{"formula": "NbB2", "sg": "Cmmm", "observed": "NbB2 (P6/mmm): band gap = 0 eV (a metal, no gap)", "xc": "WC", "calculated band gap [eV]": 0.00}
{"formula": "monoclinic GeSi3", "sg": "C2, #5", "case": "(100) surface plane, 13.5 Å film, hydrogen-capped", "xc": "GGA-PBE", "nucleus-to-nucleus film thickness excluding hydrogen atoms [Å]": 11.39, "smallest separation between two non-hydrogen atoms [Å]": 2.314}
{"formula": "rhombohedral InAlO3", "sg": "R3m, #160", "case": "neutral aluminum self-interstitial, 35-atom cell", "xc": "GGA-PBE", "largest displacement of a host atom [Å]": 1.150}
{"formula": "molybdenum", "case": "(001) surface plane, 7.8 Å film", "observed": "Mo (bcc, Im-3m): mean surface energy = 2.2 J/m²", "xc": "PET-MAD-S 1.6 (machine-learned potential)", "E_surf [J/m²]": 3.42}
{"formula": "orthorhombic VNbO4", "sg": "Pmma, #51", "xc": "GGA-PBE", "density of electronic states g(E) within roughly 0.4 eV on either side of the Fermi level [states/eV per atom]": 0.411, "spin polarisation in the vicinity of the Fermi level [%]": 53.39, "highest spin magnetic moment among all atomic sites [Bohr magnetons]": 1.071}
{"formula": "cubic WOs2Al", "sg": "Fm-3m, #225", "case": "lead at the aluminum position, 1 in 8", "xc": "r²SCAN", "remark": "doubtful", "density of electronic states g(E) within roughly 0.4 eV on either side of the Fermi level [states/eV per atom]": 0.634}
{"formula": "rhombohedral Pb4SnTe5", "sg": "R-3m, #166", "xc": "r²SCAN", "formation energy [eV atom⁻¹]": -0.46}
{"formula": "orthorhombic SiGeO4", "sg": "C2221, #20", "xc": "MACE-MPA-0 (machine-learned potential)", "formation energy [eV atom⁻¹]": -2.38}
{"formula": "monoclinic Bi2Sc2S3Te3", "sg": "Cm, #8", "xc": "PBE+D3(BJ)", "calculated band gap [eV]": 0.81}
{"formula": "HfZrTi2Si8", "sg": "C222", "xc": "AM05", "density of electronic states g(E) within roughly 0.4 eV on either side of the Fermi level [states/eV per atom]": 0.341}
{"formula": "trigonal Cd3SSeTe", "sg": "P3m1, #156", "xc": "HSE", "calculated band gap [eV]": 0.92}
{"formula": "TaNbGa6", "sg": "Cmme", "case": "(110) surface, 6.9 Å film", "xc": "GGA-PBE", "E_surf [J/m²]": 1.27}